DFT results

1. Ba4 O5 Pb1 (I4): HISS+SOC computed E<sub>gap</sub> 3.77 eV
2. Mo1 Zr5 (C2/m): HISS computed E<sub>gap</sub> 0.00 eV
3. ordered Si<sub>0.5</sub>Sn<sub>0.5</sub> (P3m1), (10-10) in-plane biaxial strain of +2.4%: GGA-PBEsol computed E<sub>gap</sub> 0.00 eV
4. B2 K1 O6 Ta1 (R-3): r2SCAN meta-GGA computed E<sub>gap</sub> 3.98 eV
5. Mn1 Te2 Zn1 (P-4m2): B1WC computed E<sub>gap</sub> 2.25 eV [expt.: Mn1 Te2 Zn1 (alloy, F-43m): optical gap 2.0 eV (UV-vis-NIR absorption edge)]
6. RbKCdS2 (I-4m2): TASK computed E<sub>gap</sub> 2.36 eV
7. elpasolite K<sub>2</sub>LiAlH<sub>6</sub>, 1.5 GPa: r2SCAN meta-GGA computed E<sub>gap</sub> 3.21 eV
8. F6 Zn1 Zr1 (R-3), -0.8% [0001] uniaxial strain: HSE06 hybrid DFT computed E<sub>gap</sub> 8.76 eV
9. BaPt4Au (P-6m2): r²SCAN+D3(BJ)-ATM computed E<sub>gap</sub> 0.00 eV
10. GaAl3P3Sb (Pmm2): HSE06 hybrid DFT computed E<sub>gap</sub> 1.37 eV
11. ordered In<sub>0.5</sub>Ga<sub>0.5</sub>P<sub>0.25</sub>As<sub>0.75</sub> (P3m1), 4 GPa: r2SCAN meta-GGA computed E<sub>gap</sub> 0.41 eV
12. La4Hf (R-3m), at 2 GPa: HISS computed E<sub>gap</sub> 0.00 eV
13. PdPtNi2 (P4/mmm), on the lattice of FePtNi2: HSE06 hybrid DFT computed E<sub>gap</sub> 0.00 eV
14. S1 Zr2 (P6<sub>3</sub>/mmc), -1.5% [0001] uniaxial strain: HSEsol computed E<sub>gap</sub> 0.00 eV
15. Au1 Sb2 Sn1 (Cmmm): HISS computed E<sub>gap</sub> 0.00 eV
16. Cr2 Mg1 O5 (Cmcm), fixed MgV<sub>2</sub>O<sub>5</sub> cell: r2SCAN meta-GGA computed E<sub>gap</sub> 0.00 eV
17. wurtzite CdSe, (11-20) in-plane biaxial strain of -0.8%: HSE06 hybrid DFT computed E<sub>gap</sub> 1.56 eV [expt.: unstrained CdSe (P63mc): band gap 1.74 eV (300 K)]
18. La1 Sc1 Se2 (R3m): HISS computed E<sub>gap</sub> 0.00 eV
19. Br2 Cl4 Cs2 Hf1 (C2/m): GGA-PBEsol computed E<sub>gap</sub> 3.67 eV
20. SrPdZn (P-6m2): HSEsol computed E<sub>gap</sub> 0.00 eV
21. N2 Ta1 V1 (Pmma): optB86b-vdW computed E<sub>gap</sub> 0.00 eV
22. AlB7N8 (P3m1): HSE06 hybrid DFT computed E<sub>gap</sub> 4.67 eV
23. Cl2 Hg1 Mn1 (C2/m): SOGGA11-X computed E<sub>gap</sub> 3.46 eV
24. rock-salt InP (Fm-3m), -2.25% uniaxial strain along [111], other dimensions held: r²SCAN-L computed E<sub>gap</sub> 0.00 eV [expt.: unstrained InP (F-43m): band gap 1.35 eV (300 K)]
25. Ga3 Ti4 W1 (P4/mmm): r2SCAN meta-GGA computed E<sub>gap</sub> 0.00 eV
26. Cu2 S4 V1 (P-42m), (001) in-plane biaxial strain of +2.4%: HSE06+D3(BJ) computed E<sub>gap</sub> 0.00 eV
27. Ba3 Mo1 O6 (C2/m): GGA-PBEsol computed E<sub>gap</sub> 1.97 eV
28. Br2 Cs1 (C2/m): HSE06 hybrid DFT computed E<sub>gap</sub> 3.23 eV
29. Ag1 Ni1 Te1 (F-43m): HSE06 hybrid DFT computed E<sub>gap</sub> 0.00 eV
30. CdHg2BeTe4 (I-4): CAM-B3LYP computed E<sub>gap</sub> 3.46 eV
31. Al1 C2 Ge1 Nb4 (P-6m2): SG4 computed E<sub>gap</sub> 0.00 eV
32. Cu6 Mo1 Nb1 (P4/mmm), fixed NbMoAl<sub>6</sub> cell: GGA-PBEsol computed E<sub>gap</sub> 0.00 eV